First-principles data

Compound & Symmetry & System & experiment & Method & Remark & Result \\
\hline
Li$_6$CS & P$\bar{6}$m2 & +3% biaxial strain in the (0001) plane & - & PBEsol & - & N(E) within ~0.2 eV of E$_F$ 0.096 states/eV per atom \\
ZnTiCTe & R3m & - & - & PBE & - & C$_{44}$ 6.89 GPa \\
Sc2InGaO6 & P-3m1 & +2% biaxial strain in the (0001) plane & - & GW (G0W0 from PBE) & - & computed lowest direct band-gap energy E$_{dir}$ 3.068 eV \\
Cu12AlZnBi2 & P-6m2 & -1.6% uniaxial strain along [11-20] & - & BLYP & - & N(E) within ~0.4 eV of E$_F$ 0.303 states/eV per atom \\
InS & P$\bar{6}$m2 & on the lattice of InSe & unstrained InS (Pnnm): highest zone-centre phonon = 317.6 cm⁻¹ (single crystal, 300 K, Raman scattering) & PET-MAD-S 1.6+D3(BJ) (machine-learned potential) & without LO-TO splitting & highest Γ-point phonon frequency 270 cm-1 \\
Mo3Pd & Pm-3m & - & - & PBEsol & without LO-TO splitting & highest Γ-point phonon frequency 241 cm-1 \\
Mg3Zn2Se5 & C2/m & - & - & PBEsol & - & formation energy -0.90 eV per atom \\
W$_2$N & I4$_1$/amd & - & W2N (Fm-3m): density = 17.893 g/cm³ (X-ray density) & PBEsol & - & mass density 17.69 g/cc; mean nearest-neighbor separation 2.101 Å; lattice parameter a 4.257 Å; length of lattice vector c 7.908 Å; average W-site bond length (3 nearest neighbors) 2.122 Å \\
Co$_5$SbO$_8$ & R$\bar{3}$m & - & - & PBE+U & - & formation energy -1.51 eV per atom \\
MgI$_2$ & R$\bar{3}$m & -0.8% biaxial strain in the (0001) plane & - & vdW-DF & without LO-TO splitting & highest Γ-point phonon frequency 277 cm-1 \\
Zn$_4$TeSe$_3$ & P$\bar{4}$3m & - & - & HSE06@PBE & - & computed lowest direct band-gap energy E$_{dir}$ 1.830 eV \\
Cs$_2$GeCl$_3$I$_3$ & R3m & - & - & SevenNet-l3i5+D3(BJ) (machine-learned potential) & - & C$_{44}$ 4.14 GPa \\